First-principles data

HSE06@PBE predicts that AlGaO3 in R3c has a theoretical electronic band gap of 5.7 eV. Experimentally, AlGaO3 (alloy, R-3c) has a band gap of 6.45 eV (film, XPS energy-loss onset).